First-principles data

According to HISS, the hexagonal cobalt(II) sulfide(10-10) surface (5.7 Å film) has a calculated band gap of 0.00 eV. According to GW (G₀W₀@PBE), the SrSnS2(010) surface (space group Cm) (5.9 Å film) has a calculated band gap of 3.22 eV. According to DD-r2SCANH, HfO2 (space group Pbcn) has a calculated band gap of 7.20 eV. Measurements on HfO2 (phase not stated) find a band gap of 6.0 eV. At the HSE06 level, a neutral vanadium vacancy defect (Va(V)) (site 1 of 2) in ZrV3C4 (space group R-3m) (32-atom cell) shows a density of states within about 0.4 eV of the Fermi level of 0.298 states/eV per atom. At the PBEsol level, the Cu3Au-type Ni3In(311) surface (6.7 Å film) shows a net moment of 0.19 μB per atom. According to rVV10, Bi substituting for Se in Nb2Pt3S8Se2 (space group P-3m1) (1 in 6) has a density of states within about 0.4 eV of the Fermi level of 0.386 states/eV per atom. According to HSE06, the HfAg3(100) surface (space group P4/nmm) (4.8 Å film) has a work function of 3.78 eV. At the MACE-MPA-0 (machine-learned potential) level, Nb substituting for Mo (site 2 of 3) in WMo3S7Te (space group Pm) (1 in 12) (remark: doubtful: it includes the strain energy of another functional's geometry) shows a substitution energy of -0.37 eV. At the r2SCAN level, the Pt4Cu3(100) surface (space group I4/mmm) (6.8 Å film) shows a work function of 4.81 eV. According to PBEsol, TaPt2 (space group Pnma) has an elastic Debye temperature of 302.4 K. At the HSE06 level, RuGa2 (space group Fddd) shows a density of 9.527 g/cm³, a mean distance to the nearest neighbour of 2.556 Å, a lattice constant a of 4.727 Å, a lattice constant b of 8.173 Å, a lattice constant c of 8.682 Å and a mean distance from Ga to its 10 nearest neighbours of 2.663 Å. When it is measured, a = 8.19, c = 8.712 Å (orthorhombic TiSi2 type, ceramic, powder XRD, on the paper's own axes). At the r2SCAN level, chlorine incorporated on the selenium sublattice (ClSe) (site 4 of 4) in Pt3TeSSe4 (space group P3m1) (1 in 16) (remark: doubtful: it includes the strain energy of another functional's geometry) shows a substitution energy of 0.41 eV.